| Crystal | Symmetry | System | Method | Result | lab value |
|---|---|---|---|---|---|
| CdSrBaB2O6 | #8 | - | SCAN+rVV10 | ΔH_mix relative to Ba2CdB2O6 (C2/m) and Sr2CdB2O6 (C2/m) 8.567 meV atom⁻¹ | - |
| WC-type molybdenum monophosphide | - | [11-20]–[1-100] shear strain: +0.75% | mBEEF | calculated band gap 0.0 eV | unstrained MoP (P-6m2): band gap = 0 eV (a metal, no gap) |